C6H2N14O4 (P21/c): theory against experiment

Volume. Calculations give 11.17 Å³/atom with r²SCAN+rVV10. Measurements give 11.48 Å³/atom (173 K, diffraction).